## hafnium molybdenum nitride Hf6MoN7 (R-3)
r2SCAN meta-GGA results
bulk modulus: 285 GPa

## CsNi2CoO6 (P-31m)
r2SCAN+U+rVV10 results
bulk modulus: 77 GPa

## La2SiP2S2 (Imma)
r2SCAN meta-GGA results
bulk modulus: 73 GPa

## gallium vanadate (GaVO4) (C222_1)
r2SCAN+D4 results
bulk modulus: 7 GPa

## AlB2-type chromium diboride
r2SCAN meta-GGA results
bulk modulus: 228 GPa
measured: bulk modulus = 228 GPa

## Pd3Zn4 intermetallic (Immm)
r2SCAN meta-GGA results
bulk modulus: 150 GPa

## vanadium rhenium silicide V11ReSi4 (P-4m2)
r2SCAN meta-GGA results
bulk modulus: 219 GPa

## LaOSe (I4_1/acd)
r2SCAN meta-GGA results
bulk modulus: 88 GPa

## CsRbMgCd2Te4 (Ima2)
r2SCAN+rVV10 results
bulk modulus: 20 GPa

## beryllium cobalt sulfide Be3CoS4 (Pmn2_1)
r2SCAN meta-GGA results
bulk modulus: 91 GPa

## mercury beryllium telluride HgBe4Te5 (I-4m2)
r2SCAN meta-GGA results
bulk modulus: 55 GPa

## ScZrZnGa3Al10 (P4mm)
r2SCAN meta-GGA results
bulk modulus: 95 GPa

## CsTiWO4(AsO4) (P3)
r2SCAN meta-GGA results
bulk modulus: 17 GPa

## ZrTaB4 (R-3m)
r2SCAN meta-GGA results
bulk modulus: 266 GPa

## nickel beryllium silicide Ni4Be3Si2 (R-3m)
DFT (PBEsol) results
bulk modulus: 184 GPa

## layered LiRhO2
r2SCAN meta-GGA results
bulk modulus: 135 GPa